Simulation summary

| Compound | Space group | Case | Functional | Remark | Result | observed |
|---|---|---|---|---|---|---|
| sodium orthoborate (Na3BO3) | P63/m | - | r2SCAN+U ΔSCF, scaled to measurement | - | energy of Eu²⁺'s lowest 4f-5d absorption 1.45 eV; energy of Eu²⁺'s 5d-4f emission 0.75 eV | - |
| cesium aluminate (CsAlO2) | Fd-3m | - | r2SCAN | - | electronic permittivity by r2SCAN 3.08 | - |
| neutral VV center in 3C-SiC with a back Sn atom under (−1, −1, +0.5)% strain | - | - | PBE (216 sites) | - | zero-field splitting D 1048 MHz; contact coupling a of ¹³C at C1 87.5 MHz; dipolar coupling b of ¹³C at C1 18.8 MHz | - |
| scandium niobium antimonide Sc2NbSb2 | P4/nmm | - | r2SCAN+rVV10 | - | volume 23 Å³ per atom | - |
| Rh/Ru(0001) | - | - | RPBE with the computational hydrogen electrode | - | overpotential of oxygen reduction 1.19 V | - |
| thallium hafnium nitride TlHf5N4 | R-3m | - | r2SCAN | - | magnetic moment 0.0 μB per atom | - |
| Y2H3S | P4/nmm | - | r2SCAN+rVV10 | - | density 4.39 g/cm³; energy above competing phases 43 meV/atom; cohesive energy 4.41 eV/atom; states at Fermi level 0.18 per eV per atom | - |
| hafnium tin sulfide HfSnS3 | Pnma | - | HSE06 | - | calculated band gap 1.7 eV | - |
| Ca2SmMg4Ge4 | Immm | (011) surface | r2SCAN | - | surface energy 0.7 J/m² | - |
| FeB-type hafnium monosilicide | - | - | r2SCAN | - | mean surface energy of the equilibrium shape 1.81 J/m²; share of the equilibrium shape on its main form of face 38 %; flatness of the equilibrium shape 1.04; elongation of the equilibrium shape 1.18; sphericity of the equilibrium shape 0.92; formation energy of a 5 nm particle -0.608 eV per atom | - |
| potassium hexachlorohafnate (K2HfCl6) | P21/c | - | r2SCAN+rVV10 | - | magnetic moment 0.0 μB per atom | - |
| Ge9As | R3m | - | r2SCAN+rVV10 | - | volume 23 Å³ per atom | - |
| erbium manganese germanide ErMn2Ge2 | I4/mmm | - | r2SCAN | - | volume 18 Å³ per atom | - |
| tungsten molybdenum rhenium carbide W2MoReC4 | P3m1 | (10-10) surface plane | RPBE | on the W2MoRe side of (10−10), nearest to W | barrier to splitting gaseous N2 in RPBE 0.26 eV; barrier to splitting adsorbed N2 in RPBE 1.06 eV; transition-state energy for splitting N2 in RPBE 0.26 eV; energy of N2's fragments side by side in RPBE -1.07 eV | - |
| FeIBr | P2221 | - | r2SCAN+rVV10 | - | formation energy -0.5 eV per atom | - |
| Heusler Co2VSi | - | - | r2SCAN | - | formation energy -0.5 eV per atom | - |
| intermetallic Ba2AcPb | Fm-3m | - | r2SCAN+rVV10 | - | magnetic moment 0.0 μB per atom | - |
| CaHf(BO3)2 | R-3 | - | r2SCAN+U, scaled to measurement | - | energy of Mn²⁺'s emission from r2SCAN+U 2.27 eV | - |
| AlB2-type molybdenum diboride | - | - | r2SCAN | - | volume 9 Å³ per atom | volume = 8.14 Å³/atom (diffraction) |
| rubidium iridium antimonide RbIr2Sb2 | I4/mmm | - | r2SCAN | - | calculated band gap 0.0 eV | - |
| AcIr2As | P6222 | - | r2SCAN | - | volume 21 Å³ per atom | - |
| potassium tin tribromide (KSnBr3) | R-3 | - | DD-RSH-CAM with spin-orbit coupling | - | calculated band gap 5.0 eV | - |
| intermetallic LiSrBi (101) | Pnma | - | HSE06, with the vacuum from r2SCAN+rVV10 | - | ionisation energy by HSE06 at the most stable face 2.96 eV; electron affinity by HSE06 2.03 eV | - |
| Th3Si5Te | Ama2 | - | r2SCAN+rVV10 | - | volume 23 Å³ per atom | - |